Simulation summary

- tetragonal Br$_{4}$PbSr in P4/nmm, #129: r2SCAN+D3(BJ) (remark: doubtful) hole conductivity effective mass (directional harmonic mean) 1.668 m_0
- ordered MgCl$_{0.5}$Br$_{1.5}$, atomically thin sheet: HSE calculated minimum direct energy gap 5.957 eV
- orthorhombic ordered Zr$_{0.25}$Ti$_{0.75}$N in Cmmm, #65: CHGNet 0.3.0 (machine-learned potential) volume per atom 10.3 Å^3/atom
- rhombohedral B$_{3}$Pb$_{3}$Sc in R3m, #160, at the lattice parameters of ScGa$_{3}$B$_{3}$: GGA-PBEsol DOS within ~0.2 eV of E$_{F}$ 0.633 states/eV per atom
- trigonal HgPbSeTe in P3m1, #156: MACE-MPA-0 (machine-learned potential) second-order elastic constant C$_{11}$ 34.14 GPa, second-order elastic constant C$_{12}$ 16.86 GPa, second-order elastic constant C$_{13}$ 22.22 GPa, second-order elastic constant C$_{33}$ 43.45 GPa, second-order elastic constant C$_{44}$ -0.11 GPa
- awaruite (FeNi$_{3}$): LDA DOS within ~0.2 eV of E$_{F}$ 0.850 states/eV per atom, mean magnitude of the group velocity on the Fermi surface 2.850 10⁵ m/s, spin polarisation of the electronic states near the Fermi level -61.77 %, max. atomic spin moment m$_{s}$ 2.801 Bohr magnetons; vs experiment: ordered moment = 2.97 μB (for Fe, neutron diffraction)
- Sn2SeTe in Amm2, +3% biaxial strain in the (001) plane: PBE+rVV10L energy relative to the unstrained structure 17.92 meV per atom, direction-averaged in-plane stress σ$_{ip}$ (positive for tension) 3.050 GPa
- rhombohedral S$_{3}$SiZn in R3c, #161, +2% [0001] uniaxial strain: PET-OMat-S (machine-learned potential) volume per atom 17.5 Å^3/atom
- monoclinic LuS$_{7}$ScSi$_{2}$ in C2, #5, pressurized to 8 GPa: r²SCAN calculated energy band gap 1.95 eV
- Li2CrMnO4 in C2/c: PBE+U total magnetic moment per atom 0.00 μB per atom
- AsGe$_{2}$V, atomically thin sheet, +0.5% equibiaxial in-plane strain: r2SCAN+rVV10 DOS within ~0.2 eV of E$_{F}$ 0.388 states/eV per atom
- InN, pressurized to 3 GPa: GGA-PBE bulk modulus K 136 GPa; vs experiment: InN (wurtzite, P63mc) at ambient pressure: bulk modulus = 139 GPa (X-ray)
- wurtzite InSb in P6$_{3}$mc, #186, (0001) biaxial strain, ε = +2%: AM05 lowest optical phonon frequency at Γ (imaginary shown as negative) 31.98 cm⁻¹
- Ti3C2Ta in P63/mmc: LAK calculated energy band gap 0.00 eV
- monoclinic MgO$_{4}$W, (100) biaxial strain, ε = -0.8%: AM05 energy relative to the unstrained structure 1.058 meV per atom, direction-averaged in-plane stress σ$_{ip}$ (positive for tension) -1.909 GPa
- trigonal ordered In$_{0.5}$Ga$_{0.5}$Sb in P3m1, #156: PET-OMat-S (machine-learned potential) second-order elastic constant C$_{44}$ 17.78 GPa, ν$_{VRH}$ 0.273, hardness (Vickers, empirical estimate) 3.164 GPa, longitudinal sound speed in the polycrystalline material 3.550 km s⁻¹, transverse sound velocity v$_{t}$ of the polycrystalline aggregate 1.983 km s⁻¹, elastic Debye temperature θ$_{D}$ 204.2 K
- Sc2InAlN4 in I-4m2, +1.6% biaxial strain in the (100) plane, other dimensions held: GW (G₀W₀@PBEsol) calculated energy band gap 2.70 eV
- FeO in Fm-3m, -1% biaxial strain in the (001) plane: GGA-PBEsol volume per atom 9.5 Å^3/atom; vs experiment: unstrained FeO (Fm-3m): volume = 10.12 Å³/atom (298 K, diffraction)
- MgTiO3 in P4mm: PBE+D3(BJ) (remark: doubtful) hole conductivity effective mass (directional harmonic mean) 1.424 m_0
- NbTi3C4 in Pmmm, +2.4% biaxial strain in the (001) plane: LDA (remark: doubtful: the k-mesh, or the interpolation on it, may be too coarse) DOS within ~0.2 eV of E$_{F}$ 0.262 states/eV per atom
- rhombohedral LiO$_{13}$Ti$_{8}$ in R$\bar{3}$, #148, pressurized to 2 GPa: GGA-PBEsol DOS within ~0.4 eV of E$_{F}$ 0.291 states/eV per atom
- HfN in P63/mmc, started as NiAs type: GGA-PBE volume per atom 12.1 Å^3/atom; vs experiment: HfN (Fm-3m): volume = 11.53 Å³/atom (diffraction)
- monoclinic HfSe$_{4}$Ta in P2/m, #10: LDA DOS within ~0.2 eV of E$_{F}$ 0.366 states/eV per atom
- monoclinic ordered Sn$_{0.5}$Ge$_{0.5}$Sb$_{2}$S$_{4}$ in C2/m, #12: rVV10 m$_{e}$* 0.22 m_0
- Au3In2 in P-3m1, -2.4% biaxial strain in the (0001) plane: GGA-PBE lattice strain Δd/d$_{0}$ of the (0001) planes 3.013 %
- InAlN2 in P3m1: PBEsol+D3(BJ) calculated minimum direct energy gap 0.259 eV; vs experiment: Al0.5In0.5N (alloy, wurtzite, P63mc): optical gap = 2.56 eV (film, sputtered on sapphire, degenerate n-type 10^20-10^21 cm-3, Burstein-Moss shifted)
- rhombohedral EuSeSrTe in R3m, #160: GGA-PBE mean magnitude of the group velocity on the Fermi surface 1.254 10⁵ m/s, max. atomic spin moment m$_{s}$ 6.614 Bohr magnetons
- orthorhombic ordered Zr$_{0.75}$Ti$_{0.25}$N in Pmmm, #47, (010) biaxial strain, ε = +0.8%: PET-OMAD-S (machine-learned potential) volume per atom 11.4 Å^3/atom
- AlBAs2 in C2/m: rVV10 DOS within ~0.2 eV of E$_{F}$ 0.097 states/eV per atom
- rhombohedral ordered Hf$_{0.5}$Zr$_{0.5}$ in R$\bar{3}$m, #166, pressurized to 3 GPa: PET-OMat-S (machine-learned potential) volume per atom 22.1 Å^3/atom
- Ga8Te3Se3S2 in Pm: PBE+D3 (remark: doubtful: it includes the strain energy of another functional's geometry) E$_{form}$ -0.51 eV per atom
- monoclinic ordered Mg$_{0.375}$Zn$_{0.625}$Te in Pm, #6: GGA-PBE ρ 4.488 g/cm^3, mean nearest-neighbour (NN) spacing 2.696 Å, a 7.563 Å, b 8.957 Å, lattice constant c 7.760 Å, conventional unit cell angle β 90.26 deg